* Ni8Ge3Si (Pmm2), uniaxially strained by -1.5% along [010]: r2SCAN meta-GGA lattice parameter along the a axis 3.969 angstrom, unit cell dimension b 4.936 angstrom, c 6.867 angstrom, mass density 8.834 g cm⁻³, average nearest-neighbor distance ⟨d_NN⟩ 2.336 angstrom, smallest first-neighbour distance of germanium 2.282 angstrom
* rutile MoO2, uniaxially strained by -2% along [110]: DFT-LDA average DOS within approximately ±0.2 eV of the Fermi level 0.691 states/eV per atom, spin polarization around the Fermi energy 22.56 %, largest local magnetic moment (spin contribution) 1.391 Bohr magnetons
* WV2MoO10 (P-4), +2% uniaxial deformation along [100], cell otherwise fixed: LDA+U net spin moment 0.14 μ_B/atom
* Ge3SnO4, sheet: GGA-PBE average nearest-neighbor distance ⟨d_NN⟩ 1.974 angstrom, z_max − z_min of the atomic positions 2.549 angstrom, lattice parameter along the a axis 4.475 angstrom, unit cell dimension b 5.309 angstrom, average Ge-site bond length (5 nearest neighbors) 2.353 angstrom
* Mo3WS8 (Imm2): GGA-PBE (remark: doubtful: it includes the strain energy of another functional's geometry) formation energy -0.88 eV/atom
* LaTaO4 (I-4m2): optB88-vdW atomic volume 16.5 Å³ per atom [experimental value: LaTaO4 (Cmc21): volume 13.70 Å³/atom (diffraction)]
* PtPdSnSi (Pmc21), -1% isotropic strain within the (010) plane: GGA-PBEsol longest Pt–neighbour distance in the first coordination sphere 2.955 angstrom, out-of-plane strain ε_⊥ for the (010) orientation 1.214 %
* BaSc2TiO6 (Imm2): MACE-MPA-0+D3(BJ) (machine-learned potential) atomic volume 12.9 Å³ per atom
* WPF (P-6m2): r2SCAN+rVV10 average DOS within approximately ±0.2 eV of the Fermi level 0.854 states/eV per atom
* Mn6IrNi (P-6m2): GGA-PBE atomic volume 11.3 Å³ per atom
* Sr2MgWO6 (I4/m): GGA-PBEsol atomic volume 12.3 Å³ per atom
* Pb2PTaO6 (Amm2): GGA-PBE (remark: doubtful) electron effective mass 0.48 mₑ
* stannite-type Cu2ZnGeTe4, +0.8% isotropic strain within the (001) plane: PBE+D3(BJ) total energy per atom referenced to zero strain 0.605 meV per atom, average in-plane normal stress (+ tensile, − compressive) 0.459 GPa
* Sn7Si (P3m1): PBE0 (remark: doubtful) calculated energy gap 0.17 eV
* hexagonal InN: PBE+SOC formation energy -0.03 eV/atom [experimental value: formation enthalpy -4.8 kcal/mol (298 K)]
* MgZnO2 (P3m1), P3m1-type order, 33% pairs of dissimilar atoms: DFT-LDA energy relative to the P3m1 ordering with 17% unlike pairs -2.334 meV per atom
* Cu3GeO4 (Cm): rev-vdW-DF2 mass density 6.086 g cm⁻³, average nearest-neighbor distance ⟨d_NN⟩ 1.936 angstrom, lattice parameter along the a axis 5.371 angstrom, unit cell dimension b 3.916 angstrom, c 8.892 angstrom, lattice angle β of the conventional cell 107.3 deg
* FeZnSSe (Cm): MACE-MPA-0 (machine-learned potential) (remark: doubtful) formation energy -0.40 eV/atom
* Cd4Ca4As3PCl4 (P-6m2): DFT-LDA calculated energy gap 0.00 eV
* wurtzite ZnSe, +2% isotropic strain within the (0001) plane: vdW-DF-cx atomic volume 23.9 Å³ per atom [experimental value: unstrained ZnSe (P63mc): volume 22.39 Å³/atom (diffraction)]
* Sr2AlNbO6 (P4/mmm), on the lattice of Sr2ScNbO6: TPSS (remark: doubtful) directional harmonic mean hole mass ⟨1/m_h*⟩⁻¹ 1.285 mₑ
* MgSiO3 (R32): r2SCAN meta-GGA electron effective mass 0.38 mₑ
* w-AlN, +0.8% isotropic strain within the (10-10) plane: DFT-LDA calculated smallest direct gap 4.429 eV [experimental value: unstrained AlN (wurtzite, P63mc): band gap 6.0 eV (300 K)]
* TiSiO4 (C2), +1% isotropic strain within the (001) plane: GGA-PBEsol atomic volume 20.7 Å³ per atom
* rutile-type ZrO2, +2.4% isotropic strain within the (001) plane: HSE06 hybrid DFT calculated smallest direct gap 5.203 eV [experimental value: unstrained ZrO2 (monoclinic, P21/c): smallest direct gap 5.3 eV (electron energy loss spectroscopy)]
* cubic PbTiO3: GGA-PBE formation energy -2.30 eV/atom [experimental value: PbTiO3 (distorted CaTiO3 type, P4mm): formation enthalpy -286.5 kcal/mol, or -2.485 eV/atom (298 K)]
* Al2NP (R3m), -2% biaxial strain in the (0001) plane: PET-OMat-S+D3(BJ) (machine-learned potential) lowest q = 0 optical phonon frequency ν_opt (minus sign if imaginary) 196.8 cm^-1
* In3As2Sb (Cm): mBJ calculated energy gap 0.00 eV
* Ba3HfTi2O9 (P4mm): MACE-MPA-0 (machine-learned potential) lowest q = 0 optical phonon frequency ν_opt (minus sign if imaginary) -268.2 cm^-1
* Mg2GeSiN4 (I-4), at p = 2.5 GPa: PET-OMAD-S (machine-learned potential) atomic volume 11.0 Å³ per atom
* V6PtPd (P4/mmm), +0.5% isotropic strain within the (001) plane: MACE-MPA-0 (machine-learned potential) total energy per atom referenced to zero strain 0.307 meV per atom, average in-plane normal stress (+ tensile, − compressive) 0.712 GPa
* Pt4Ni4Ge3Si5 (Pm): GGA-PBEsol lattice parameter along the a axis 5.396 angstrom, unit cell dimension b 3.499 angstrom, c 11.77 angstrom, mass density 10.27 g cm⁻³, average nearest-neighbor distance ⟨d_NN⟩ 2.348 angstrom, lattice angle β of the conventional cell 90.51 deg